formula; space group; functional; result; experimental value
Sr2Mg(BO3)2; R-3m; HSE06; "theoretical minimum vertical gap between the valence and conduction bands 6.19 eV; theoretical electronic band gap Eg with SOC included 6.19 eV"; Sr2Mg(BO3)2 (C2/m): optical gap = 7.21 eV (single crystal, UV cut-off edge in transmission)
Mo3CrB4; Amm2; r2SCAN; net magnetization 0.2 μB/atom; -
Ba3Al(BO3)3; R-3; r2SCAN; "electron effective mass in the ab plane 1.6 m₀; electron effective mass me* along the c direction 0.95 m₀"; -
CsCrO3Cl; Pnma; r2SCAN; "density-of-states mass of conduction electrons 14 m₀; Nc at 300 K 1.4e+21 cm^-3; energy separation to the next conduction band 0.00 eV; mh* 6.1 m₀; m*_DOS,h 9.0 m₀; effective valence band density of states (300 K) 6.8e+20 cm^-3"; -
C20H22B2N2O14; P-1; r2SCAN+rVV10; "second-order elastic constant C11 23.1 GPa; second-order elastic constant C12 10.1 GPa; second-order elastic constant C13 21.1 GPa; second-order elastic constant C22 34.1 GPa; second-order elastic constant C23 16.9 GPa; second-order elastic constant C33 109 GPa"; -
Y4AuTe3; Cmmm; r2SCAN+rVV10; "bare conduction-electron plasma energy Ep 2.74 eV; minimum principal-axis bare plasma energy ħω_p,min 2.36 eV; position of the lowest plasmon resonance 14.89 eV; solar absorptance of an opaque sample 59 %; daylight transmission at 10 nm thickness 52 %; width of the hyperbolic frequency range 0.00 eV"; -
LaMoN3; C2/c; r2SCAN; theoretical minimum vertical gap between the valence and conduction bands 2.45 eV; -
Sr2InAlS5; Cmc21; r2SCAN; "unsigned quadrupole coupling constant (QCC) of Al 4.54 MHz; Al NQR frequency ν_NQR (highest line) 1.24 MHz"; -